{"compound": "Ta3S2", "space_group": "P21, no. 4", "method": "DFT-r2SCAN", "volume [Å³ per atom]": 19, "experimental value": "Ta3S2 (Aem2): volume = 18.05 Å³/atom (diffraction)"}
{"compound": "Li2BaI4", "space_group": "Cccm", "method": "r²SCAN+rVV10", "volume [Å³ per atom]": 37}
{"compound": "Be4P6N12S", "space_group": "Cm, no. 8", "method": "DFT-r2SCAN", "volume [Å³ per atom]": 10}
{"compound": "ZnScON", "space_group": "P3m1, no. 156", "method": "HSE06+D3", "volume [Å³ per atom]": 11}
{"compound": "CeIr", "space_group": "Cmcm, no. 63", "method": "r²SCAN+rVV10", "volume [Å³ per atom]": 22}
{"compound": "Pt2Ga3", "space_group": "P-3m1, no. 164", "method": "DFT-r2SCAN", "volume [Å³ per atom]": 16, "experimental value": "volume = 15.95 Å³/atom (diffraction)"}
{"compound": "PaRu3", "space_group": "Pm-3m", "method": "DFT-PBE", "volume [Å³ per atom]": 16}
{"compound": "dolomite-type MgSn(BO3)2", "method": "DFT-r2SCAN", "volume [Å³ per atom]": 10, "experimental value": "volume = 9.55 Å³/atom (diffraction)"}
{"compound": "ScHfSb", "space_group": "Cmcm, no. 63", "method": "r²SCAN+rVV10", "volume [Å³ per atom]": 24}
{"compound": "InAlWO6", "space_group": "P312, no. 149", "method": "r²SCAN+rVV10", "volume [Å³ per atom]": 10}
{"compound": "Ni3RhSb8", "space_group": "P2/m, no. 10", "method": "DFT-r2SCAN", "volume [Å³ per atom]": 21}
{"compound": "HfVGe", "space_group": "I4/mmm, no. 139", "method": "r²SCAN+rVV10", "volume [Å³ per atom]": 16}
{"compound": "CsNO2", "space_group": "Cm", "method": "r²SCAN+rVV10", "volume [Å³ per atom]": 22}
{"compound": "NdZnAsO", "space_group": "R-3m, no. 166", "method": "DFT-PBEsol", "volume [Å³ per atom]": 18}
{"compound": "Li3AlSiO5", "space_group": "Pna21, no. 33", "method": "DFT-r2SCAN", "volume [Å³ per atom]": 10, "experimental value": "volume = 9.91 Å³/atom (296 K, diffraction)"}
{"compound": "CsCdPO4", "space_group": "I-4, no. 82", "method": "r²SCAN+rVV10", "volume [Å³ per atom]": 20, "experimental value": "CsCdPO4 (P21): volume = 17.27 Å³/atom (100 K, diffraction)"}